compound & space group & case & method & result & measured \\
\hline
tetragonal CsIr$_{12}$Sc$_{4}$Sn$_{2}$Zn$_{2}$ & I4/mmm & - & r2SCAN & calculated bandgap energy 0.00 eV & - \\
(0001) trigonal Cu$_{2}$Ir$_{9}$Pt$_{12}$Zn$_{4}$ surface & P$\bar{3}$1m & slab: large & RPBE & RPBE adsorption energy of H -0.02 eV; RPBE adsorption energy of OOH 4.60 eV; DFT-RPBE adsorption energy of atomic hydrogen minus that of OOH -4.62 eV & - \\
3R-AlCuO$_{2}$ & - & - & DD-r²SCANH with spin-orbit coupling & difference between the lowest direct and fundamental band gaps (E$_{dir}$ − E$_{g}$) in DD-r2SCANH 0.45 eV & - \\
triclinic F$_{2}$HKO$_{6}$Te$_{2}$ & P1 & - & derived from HSE06, and from the study of self-trapping (r²SCAN+rVV10, with the carrier's self-interaction removed), with any spin-orbit correction & calculated band gap (including any spin-orbit correction) minus the self-trapped hole level depth 1.17 eV & - \\
orthorhombic CsCuSe$_{3}$Zr & Cmcm & - & HSE06 & calculated minimum direct band gap 1.01 eV; calculated band gap including spin-orbit coupling 0.95 eV & - \\
tetragonal Pt$_{2}$TiZn & P4/mmm & - & r2SCAN & formation energy from the elements -0.74 eV atom⁻¹ & - \\
rhombohedral ordered ZnTe$_{0.5}$Se$_{0.5}$ & R3m & - & the study of doping limits (r²SCAN, against HSE06's band edges) & E$_{F}$ − E$_{V}$ at the p-type doping limit -0.68 eV; depth of the n-type pinning level below the bottom of the conduction band -0.24 eV & - \\
orthorhombic Ca$_{2}$S$_{4}$Sn & Pnma & - & r²SCAN+rVV10 & mean atomic volume 26.4 Å³/atom & - \\
(001) tetragonal Al$_{2}$Au$_{4}$Co$_{2}$Si surface & I4/mmm & slab: large & RPBE & RPBE adsorption energy of COOH 0.20 eV; RPBE adsorption energy of HCOO 0.09 eV; RPBE adsorption energy difference (COOH minus HCOO) 0.11 eV & - \\
cubic AlO$_{6}$Sc$_{3}$ & Ia$\bar{3}$ & - & HSE06 & calculated minimum direct band gap 4.85 eV; density 3.88 g cm⁻³; decomposition energy ΔE$_{d}$ (compound minus competing phases) 61 meV atom⁻¹ & - \\
AlTiSbO6 & P42nm & (110) surface & r2SCAN & E$_{surf}$ 1.11 J/m2 & - \\
orthorhombic BV & Pnma & treated as non-magnetic & r2SCAN & mean atomic volume 9.0 Å³/atom & BV (Cmcm): volume = 9.43 Å³/atom (diffraction) \\
(0001) trigonal BIr$_{28}$Zn$_{28}$ surface & P3 & slab: large & learned potential, on a structure that it relaxed and DFT didn't & Cl adsorption energy from a machine-learned potential (geometry optimized with that potential, not DFT) -1.52 eV; ML-potential ΔE$_{ads}$(OH) on the ML-relaxed, not DFT-relaxed, structure -1.59 eV; E$_{ads}$(Cl) − E$_{ads}$(OH) (ML potential energies and geometry, not DFT-relaxed) 0.06 eV & - \\
tetragonal Mg$_{5}$SiY & P4/nmm & - & r2SCAN & modulus of elasticity in shear 32 GPa; Young modulus 79 GPa & - \\
trigonal Al$_{3}$Bi$_{3}$Se$_{13}$W$_{2}$ & P312 & - & HSE06+D3 & mean atomic volume 22.8 Å³/atom & - \\
orthorhombic Ni$_{3}$SiY$_{4}$ & Pmm2 & - & r2SCAN & bulk elastic modulus 80 GPa & - \\